CaLaPTe in R3m, using the CaLaAsTe cell parameters by DFT (PBEsol) (remark: without LO-TO splitting) → highest phonon wavenumber at q = 0 (without LO–TO splitting) 223 cm^-1
Cr2Rh9V in P-3m1 by PET-OMat-S (machine-learned potential) (remark: without LO-TO splitting) → highest phonon wavenumber at q = 0 (without LO–TO splitting) 257 cm^-1
BrSbTe in P3m1 by rev-vdW-DF2 (remark: without LO-TO splitting) → highest phonon wavenumber at q = 0 (without LO–TO splitting) 186 cm^-1
Ca2PdNiZn in Imm2, +3% biaxial strain in the (001) plane, other dimensions held by r2SCAN meta-GGA (remark: without LO-TO splitting) → highest phonon wavenumber at q = 0 (without LO–TO splitting) 191 cm^-1
Ba2NO3Ta in Cmcm by SevenNet-0 (machine-learned potential) (remark: without LO-TO splitting) → highest phonon wavenumber at q = 0 (without LO–TO splitting) 822 cm^-1
scheelite-type LuVO4 in I41/a, -1.2% biaxial strain in the (110) plane by r2SCAN meta-GGA (remark: without LO-TO splitting) → highest phonon wavenumber at q = 0 (without LO–TO splitting) 853 cm^-1 [experiment: unstrained LuVO4 (I41/a): highest zone-centre phonon = 830 cm⁻¹ (Raman)]
Ag2CdGeSe2Te2 in C2, under uniaxial strain of +0.5% in the [010] direction by DFT (PBEsol) (remark: without LO-TO splitting) → highest phonon wavenumber at q = 0 (without LO–TO splitting) 248 cm^-1
zinc sulfide (ZnS) in P63mc by DFT (PBEsol) (remark: without LO-TO splitting) → highest phonon wavenumber at q = 0 (without LO–TO splitting) 339 cm^-1 [experiment: ZnS (F-43m): highest zone-centre phonon = 277 cm⁻¹ (Raman scattering at room temperature)]
AlAs3Ga3P in Pmm2, +3% biaxial strain in (001), no Poisson relaxation by r2SCAN meta-GGA (remark: without LO-TO splitting) → highest phonon wavenumber at q = 0 (without LO–TO splitting) 390 cm^-1
CsRbSZn in F-43m by PET-OMat-S (machine-learned potential) (remark: without LO-TO splitting) → highest phonon wavenumber at q = 0 (without LO–TO splitting) 94 cm^-1
MgSe3Sr2 in Immm by PET-MAD-S 1.6 (machine-learned potential) (remark: without LO-TO splitting) → highest phonon wavenumber at q = 0 (without LO–TO splitting) 214 cm^-1
Rh3Y2Zn in R-3m by DFT (PBEsol) (remark: without LO-TO splitting) → highest phonon wavenumber at q = 0 (without LO–TO splitting) 296 cm^-1
Ni2P2Zr in I4/mmm, (100) in-plane biaxial strain of +1% by CHGNet 0.3.0 (machine-learned potential) (remark: without LO-TO splitting) → highest phonon wavenumber at q = 0 (without LO–TO splitting) 307 cm^-1
Zr3CuGa5 in P-62m by DFT (PBEsol) (remark: without LO-TO splitting) → highest phonon wavenumber at q = 0 (without LO–TO splitting) 232 cm^-1
AlInN4Sc2 in C2/m by r2SCAN meta-GGA (remark: without LO-TO splitting) → highest phonon wavenumber at q = 0 (without LO–TO splitting) 669 cm^-1
KRhSe2 in R3m, (0001) in-plane biaxial strain of -1.5% by r2SCAN meta-GGA (remark: without LO-TO splitting) → highest phonon wavenumber at q = 0 (without LO–TO splitting) 239 cm^-1
iron tetranitride (FeN4) in P-1, -3% biaxial strain in (001), no Poisson relaxation by PET-OMat-S (machine-learned potential) (remark: without LO-TO splitting) → highest phonon wavenumber at q = 0 (without LO–TO splitting) 1229 cm^-1
hafnium silicate (HfSiO4) in P21/m by r2SCAN meta-GGA (remark: without LO-TO splitting) → highest phonon wavenumber at q = 0 (without LO–TO splitting) 1034 cm^-1 [experiment: HfSiO4 (I41/amd): highest zone-centre phonon = 1022 cm⁻¹ (powder, Raman spectroscopy)]
Al2Co3Mo3 in R32, P = 8 GPa by PET-OMat-S (machine-learned potential) (remark: without LO-TO splitting) → highest phonon wavenumber at q = 0 (without LO–TO splitting) 345 cm^-1
C4GeSi4Sn in P3m1 by PET-OMat-S (machine-learned potential) (remark: without LO-TO splitting) → highest phonon wavenumber at q = 0 (without LO–TO splitting) 838 cm^-1
RbBa2O6At in R-3 by PET-MAD-S 1.6 (machine-learned potential) (remark: without LO-TO splitting) → highest phonon wavenumber at q = 0 (without LO–TO splitting) 633 cm^-1
D019 WCo3 in P63/mmc, -3% uniaxial strain along [0001] by DFT (PBEsol) (remark: without LO-TO splitting) → highest phonon wavenumber at q = 0 (without LO–TO splitting) 346 cm^-1
HfSi2Ta2Zr in I4mm by DFT (PBEsol) (remark: without LO-TO splitting) → highest phonon wavenumber at q = 0 (without LO–TO splitting) 364 cm^-1
Ta3V2W in Cmmm, on the lattice of Ta3Nb2W by DFT (PBEsol) (remark: without LO-TO splitting) → highest phonon wavenumber at q = 0 (without LO–TO splitting) 212 cm^-1